Simulation summary

* Tl4LiBr3I2 in C2/m, no. 12: rev-vdW-DF2 effective mass of electrons 0.48 m_0
* Zn3BeS4 in P-43m, no. 215: r2SCAN meta-GGA directionally averaged hole effective mass (harmonic mean) 0.478 m_0
* SnSr2I6 in C2/m, no. 12, (001)-plane biaxial strain: -1.5%: rVV10 strain energy 1.670 meV per atom, average in-plane normal stress (+ tensile, − compressive) -0.407 GPa
* Cr4MnCaSe8 in F-43m, no. 216, uniaxial strain ε = +1% along [111]: HSE06 hybrid DFT total magnetic moment per atom 1.2 μB/atom
* ordered Cd0.5Zn0.5O in C222, no. 21: HISS calculated band gap E_g 2.3 eV
* 2H-niobium disulfide in P63/mmc, no. 194, uniaxial strain ε = +2% along [11-20]: DFT-LDA (remark: without LO-TO splitting) ω_max(Γ) 410 cm-1; vs measured: unstrained NbS2 (3-layer polytype, R3m): highest zone-centre phonon = 450 cm⁻¹ (Raman spectroscopy)
* SnPd2Au2Sb in R3m, no. 160, with the lattice vectors of Au2In2SnSb: r2SCAN meta-GGA DOS near E_F (about ±0.2 eV) 0.470 states/eV per atom, polarization-averaged intraband plasma energy 4.140 eV, intraband plasma energy for polarisation parallel to the basal plane 4.507 eV, bare c-axis plasma frequency ω_p,c 3.285 eV, direction-averaged ρλ 17.38 10⁻¹⁶ Ω m², ρλ perpendicular to the c-axis 15.16 10⁻¹⁶ Ω m²
* PbHf3C in Cmcm, no. 63: SCAN+rVV10 DOS near E_F (about ±0.2 eV) 0.429 states/eV per atom
* HfS3 (hafnium trisulfide) in P21/m, no. 11, uniaxial strain ε = +1.5% along [010]: r2SCAN+D3(BJ) strain energy 2.202 meV per atom, uniaxial stress (tension positive) 2.287 GPa
* Ga3In2P3Te3 in Pmm2, no. 25: MS0 formation enthalpy -0.3 eV/atom
* Sr2Zn2GeSn in P-6m2: GGA-PBEsol second-order elastic constant C33 49.71 GPa, second-order elastic constant C44 31.97 GPa, direction-averaged ρλ 57.72 10⁻¹⁶ Ω m², ρλ perpendicular to the c-axis 46.24 10⁻¹⁶ Ω m², ρλ along the c-axis 114.5 10⁻¹⁶ Ω m², Poisson's ratio ν_H in the Hill approximation 0.216
* WC-type niobium nitride in P-6m2, no. 187: AM05 cell volume per atom 11 A^3/atom; vs measured: volume = 10.44 Å³/atom (diffraction)
* ordered Sn0.2Si0.7Ge0.1 in Cm, no. 8: HSEsol directionally averaged hole effective mass (harmonic mean) 0.184 m_0, alloy formation enthalpy from the C2/m parent compounds SnSi4 and SnGe4 5.504 meV per atom
* ordered Zr1.5Hf0.5Cu in P4/mmm, no. 123: GGA-PBEsol lowest optical-branch frequency at the BZ center (negative for an imaginary mode) 69.66 cm-1
* cinnabar (mercury sulfide), +2.25% shear deformation between [0001] and [1-100]: rVV10 lowest optical-branch frequency at the BZ center (negative for an imaginary mode) 35.17 cm-1
* Ga3In2NAs4 in R3m, no. 160, (0001)-plane biaxial strain: +3%: r2SCAN meta-GGA (remark: without LO-TO splitting) ω_max(Γ) 581 cm-1
* TiV2SiC4 in P3m1, no. 156, uniaxial strain ε = +0.75% along [0001]: DFT-LDA DOS near E_F (about ±0.2 eV) 0.526 states/eV per atom, strain energy 0.503 meV per atom, uniaxial stress (tension positive) 1.856 GPa
* SrBiBS4 in C2/m: DFT-LDA calculated band gap E_g 1.7 eV
* Hf3TiP4 in P3m1, at 2.5 GPa: MACE-MPA-0 (machine-learned potential) cell volume per atom 17 A^3/atom
* CaCdSi in P63/mmc: vdW-DF3-opt2 cell volume per atom 23 A^3/atom
* Ni3W in P63/mmc, no. 194: optB88-vdW DOS near E_F (about ±0.2 eV) 1.001 states/eV per atom
* stranskiite (Zn2CuAs2O8): GGA-PBEsol total magnetic moment per atom 0.1 μB/atom
* Mo4Ta2Nb3 in P-3m1, no. 164: GGA-PBEsol polycrystalline shear modulus in the Voigt-Reuss-Hill approximation 80.69 GPa, isotropic Young's modulus in the Voigt–Reuss–Hill (VRH) scheme 217.0 GPa, second-order elastic constant C11 328.7 GPa, second-order elastic constant C12 181.8 GPa, second-order elastic constant C13 184.3 GPa, second-order elastic constant C33 333.0 GPa
* PtSTe in F-43m: HSE06 hybrid DFT calculated smallest valence-to-conduction band gap at the same k-point 1.424 eV